When LiNiSi₄O₁₀ in P2/c is calculated with r²SCAN+U, the principal component of the electric field gradient at the lithium site is 0.05 ×10²¹ V/m², the asymmetry parameter η of the Li EFG tensor is 0.87, the magnitude of e²qQ/h at the Li site is 0.048 MHz, the frequency of the uppermost Li NQR line is 0.027 MHz, the principal component of the electric field gradient at the nickel site is -3.65 ×10²¹ V/m² and the asymmetry parameter η of the Ni EFG tensor is 0.75.
When CaMgPtIn in Amm2 is calculated with r²SCAN, the D(E_F) is 0.36 per eV per atom.
When C₉H₁₄ClNO₄ in P1̄ is calculated with r²SCAN+rVV10, the number of 2p electrons per nitrogen atom in filled states is 3.9, the occupied N 2p band centre relative to the VBM is -8.09 eV, the number of 3p electrons per chlorine atom in filled states is 1.4 and the occupied Cl 3p band centre relative to the VBM is -8.21 eV.
When Zr2Ni2Rh4B in I4/mmm is calculated with r²SCAN, the magnitude of e²qQ/h at the Ni site is 2.30 MHz, the frequency of the uppermost Ni NQR line is 1.15 MHz, the principal component of the electric field gradient at the rhodium site is -5.28 ×10²¹ V/m², the asymmetry parameter η of the Rh EFG tensor is 0.50, the principal component of the electric field gradient at the boron site is 0.21 ×10²¹ V/m² and the asymmetry parameter η of the B EFG tensor is 0.00.
We ran r²SCAN on Na₅YMo₄O₁₆ in I4₁/a and found that its mean atomic volume is 14.1 Å^3/atom. Experiment gives it a volume of 14.23 Å³/atom (293 K, diffraction).
We ran r²SCAN on Sc₃BiP₂ in P6₃/mmc and found that its E_f is -1.41 eV/atom.
We ran HSE on TeSe₄ in Cc and found that its calculated E_g is 1.23 eV. As measured, Te0.2Se0.8 (alloy, P3121) has a band gap of 1.53 eV (film, transmittance and reflectance).
We ran r²SCAN on Pd5Ag2Au4 in P-1 and found that its mean Bader atomic volume of palladium is 15.6 Å^3, its mean Bader atomic volume of silver is 15.0 Å^3 and its mean Bader atomic volume of gold is 17.7 Å^3.
We ran r²SCAN+rVV10 on Y6AgSe4 in Cmcm and found that its D(E_F) is 0.55 per eV per atom.
When CaMgHgF6 in P42nm is calculated with r²SCAN, the mean Bader charge on calcium atoms is 1.69 e, the mean Bader charge on magnesium atoms is 1.80 e, the mean Bader charge on mercury atoms is 1.35 e and the mean Bader charge on fluorine atoms is -0.81 e.
When SrCaAl in Cmcm is calculated with r²SCAN, the lightness in the CIE L*a*b* color space is 80, the CIE 1976 a* coordinate is 1, the colour coordinate b* is 3 and the chroma C* is 4.
When AlPSe in C2/m is calculated with r²SCAN+rVV10, the G is 14.9 GPa, the modulus of elasticity in tension is 36.8 GPa, the Poisson's ratio (μ) is 0.23, the density is 3.19 g/cm³, the bulk modulus B is 16.6 GPa and the universal anisotropy factor A_U is 7.8.
We ran r²SCAN+U on ZnNiCrO₄ in Imma and found that its E_f is -1.75 eV/atom.
We ran r²SCAN on La₂IrZn₇ in P4̄m2 and found that its elastic stiffness C11 is 111 GPa, its elastic stiffness C12 is 59.7 GPa, its elastic stiffness C13 is 74.4 GPa, its elastic stiffness C33 is 106 GPa, its elastic stiffness C44 is 21.9 GPa and its elastic stiffness C66 is 16.5 GPa.
We ran r²SCAN on Ba₃Pb₂PaO₉ in P3̄m1 and found that its absorptive part of the interband relative permittivity at 0.5 eV is 0.00, its absorptive part of the interband relative permittivity at 0.75 eV is 0.00, its absorptive part of the interband relative permittivity at 1 eV is 0.00, its absorptive part of the interband relative permittivity at 1.25 eV is 0.73, its absorptive part of the interband relative permittivity at 1.5 eV is 2.0 and its absorptive part of the interband relative permittivity at 2 eV is 1.1.
We ran r²SCAN on Ag4SbS5 in I4/m and found that its calculated E_g is 0.00 eV.
When Hf2MnRu in Fm-3m is calculated with r²SCAN, the total magnetic moment per atom is 0.29 μB/atom.
We ran r²SCAN+rVV10 on La4As3S in Cmmm and found that its ρλ along the worst axis is 31.2 ×10⁻¹⁶ Ω m².
We ran r²SCAN+rVV10 on Sb₂F₁₃ in P1̄ and found that its volume dependence of the magnetic moment, ∂ln m/∂ln V is 0.04 and its bulk modulus B is 13.8 GPa.
We ran r²SCAN on ordered Ba₀.₆₂₅Sr₀.₁₂₅Ca₀.₂₅ in Pmc2₁ and found that its spontaneous magnetization is 0.001 T and its Fermi-level spin polarization is 6 %.
We ran HSE on LiSrLaF6 in P3 and found that its calculated E_g^dir is 9.73 eV and its calculated E_g^SOC is 9.66 eV.
We ran r²SCAN on LuAlCO in P6₃mc and found that its E_f is -1.88 eV/atom.
When Sr₂GaBi₅ in I4mm is calculated with r²SCAN+rVV10, the absorption cross section per unit volume of a small sphere in water from 400 to 700 nm is 15 μm²/μm³ and the absorption cross section per unit volume of a small sphere in water from 700 to 1350 nm is 3.4 μm²/μm³.
We ran r²SCAN on Y₂NiZn₁₆ in R3m and found that its absorptive part of the interband relative permittivity at 0.5 eV is 128, its absorptive part of the interband relative permittivity at 0.75 eV is 64, its absorptive part of the interband relative permittivity at 1 eV is 40, its absorptive part of the interband relative permittivity at 1.25 eV is 29, its absorptive part of the interband relative permittivity at 1.5 eV is 26 and its absorptive part of the interband relative permittivity at 2 eV is 20.
We ran HSE on Na₃CrV₃Se₈ in R3̄m and found that its calculated E_g is 0.00 eV.
We ran r²SCAN+U on Cs₂Cr(NO₃)₅ in P3₂21 and found that its number of 2p electrons per oxygen atom in filled states is 4.5 and its occupied O 2p band centre relative to the VBM is -3.17 eV.
When Ba2Pt12Ga7 in P-6 is calculated with r²SCAN, the D(E_F) is 0.40 per eV per atom.
When Cd₂FeSbO₆ in R3 is calculated with r²SCAN+U, the shortest Sb–O bond length is 1.98 Å, the shortest Fe–O bond length is 1.99 Å and the shortest Cd–O bond length is 2.21 Å.
When LuAuSi in P6̄m2 is calculated with r²SCAN, the G is 70.6 GPa, the modulus of elasticity in tension is 176 GPa, the Poisson's ratio (μ) is 0.25, the density is 11.7 g/cm³, the bulk modulus B is 111 GPa and the universal anisotropy factor A_U is 0.30.
We ran r²SCAN on Sr₂RhPt₃Ga₄ in P4̄m2 and found that its N_4d(E_F) of Sr in states/(eV·Sr atom) is 0.32, its N_4d(E_F) of Rh in states/(eV·Rh atom) is 0.28, its N_5d(E_F) of Pt in states/(eV·Pt atom) is 0.21, its N_4s(E_F) of Ga in states/(eV·Ga atom) is 0.068 and its N_4p(E_F) of Ga in states/(eV·Ga atom) is 0.41.
We ran r²SCAN on In₃Ta₃O₆(BO₃)₂ in P6̄2m and found that its mean Bader charge on indium atoms is 0.88 e, its mean Bader charge on tantalum atoms is 3.08 e, its mean Bader charge on boron atoms is 2.42 e and its mean Bader charge on oxygen atoms is -1.39 e.
We ran r²SCAN+rVV10 on SrBiAs in Cmcm and found that its absorptive part of the interband relative permittivity at 3 eV is 5.7 and its absorptive part of the interband relative permittivity at 5 eV is 7.7.